[HSE06 hybrid DFT] MgIn2S2Te2 (space group C2, #5): heat of formation = -0.76 eV atom⁻¹
[mBEEF] Ti8CN3 (space group P-4m2, #115), neutral Ti monovacancy (site 1 of 4), 24-site supercell: density of states N(E) averaged over approximately E_F ± 0.4 eV = 0.604 states/eV per atom
[DFT (PBEsol)] Ta5Nb6Pd (space group Immm, #71) (remark: without LO-TO splitting): highest-frequency Γ mode without LO–TO splitting = 214 cm⁻¹
[PBEsol+DMFT] WPd2Au2 (space group Cm, #8): highest long-lived on-site d-electron moment in the paramagnetic (PM) phase = 0.005 μB, maximum short-time (τ = 0) d-shell moment = 0.763 μB, m*/m_band = 1.011
[HISS] antimony(III) selenide (Sb2Se3) (space group P21/m, #11), (010) slab, 6.0 Å thick: ionisation energy = 6.42 eV [measured: Sb2Se3 (orthorhombic, Pbnm setting, Pnma): ionisation energy 5.13 eV ((100) face, XPS valence band edge and secondary electron cut-off)]
[r2SCAN+SOC] Ca2Pt2GaSn3 (space group Cm, #8), neutral Ga monovacancy, 32-site supercell: density of states N(E) averaged over approximately E_F ± 0.4 eV = 0.329 states/eV per atom
[TM] CrMn2Ni5 (space group I4/mmm) (remark: doubtful): density of states N(E) averaged over approximately E_F ± 0.4 eV = 0.791 states/eV per atom, spin polarization near E_F = -2.96 %, largest atomic spin magnetic moment = 3.047 μB
[DFT (PBEsol)] In4GaTe4Se (space group Imm2, #44), neutral Te monovacancy (site 1 of 4), 30-site supercell: density of states N(E) averaged over approximately E_F ± 0.4 eV = 0.397 states/eV per atom
[r2SCAN+SOC] TiNb2Ga2 (space group P4/mbm, #127), (101) slab, 12.4 Å thick: work function φ = 3.94 eV
[DFT (PBEsol)] KClF2 (space group R-3m, #166), Br substitutional on Cl, on 1 of 8 sublattice sites: ΔE_sub = -0.39 eV
[TM] YFePdSi2 (space group I-4m2, #119), neutral Fe self-interstitial, 25-site supercell, all Δμ = 0 relative to the elemental phases (remark: doubtful: it includes the strain energy of another functional's geometry): defect formation energy = 2.71 eV
[DFT-LDA] Hf3Nb4C2N5 (space group P1, #1), P substitutional on N (site 3 of 5), on 1 of 10 sublattice sites (remark: doubtful: the cells may differ in a second way, such as a distortion that only some of them made, so their differences needn't come from the stated change): density of states N(E) averaged over approximately E_F ± 0.4 eV = 0.303 states/eV per atom